Simulation summary

PdNiF₄ (P-42₁m, tetragonal)
functional: a study of an altermagnet's splitting in HSE06 (with r2SCAN+U's k-mesh correction)
remark: from a coarse k-mesh
HSE06-calculated average altermagnetic (AM) splitting of opposite-spin bands: 0.041 eV

FePO₄ (P6₄22, hexagonal)
functional: DFT (r2SCAN)
maximum magnetic moment on an individual atom: 3.76 μ_B
saturation magnetisation μ_0M_s: 0.00 T
energetic preference for ferromagnetism over the lowest-lying alternative ordering: -36 meV per magnetic atom
lab value: FePO4 (Pnma): ordered moment = 4.15 μB (for Fe, at 2 K, by neutron diffraction, on a powder)

AlAgS₂ (P3m1, trigonal)
functional: DFT (r2SCAN)
calculated density: 4.50 g/cc
decomposition energy ΔEd (compound minus competing phases): 75 meV/atom
lab value: AlAgS2 (chalcopyrite, I-42d): density = 3.94 g/cm³

P₄S₄ (P2₁, monoclinic)
functional: r2SCAN+D4
magnetic moment: 0.00 μ_B/atom